Benchmark for C6H8Cl2N2Pd (P2/c)

### Volume
| source | value | notes |
|---|---|---|
| r2SCAN+rVV10 | 11.16 Å³/atom | calculated |
| rVV10 | 11.28 Å³/atom | calculated |
| expt. | 11.60 Å³/atom | 296 K, diffraction |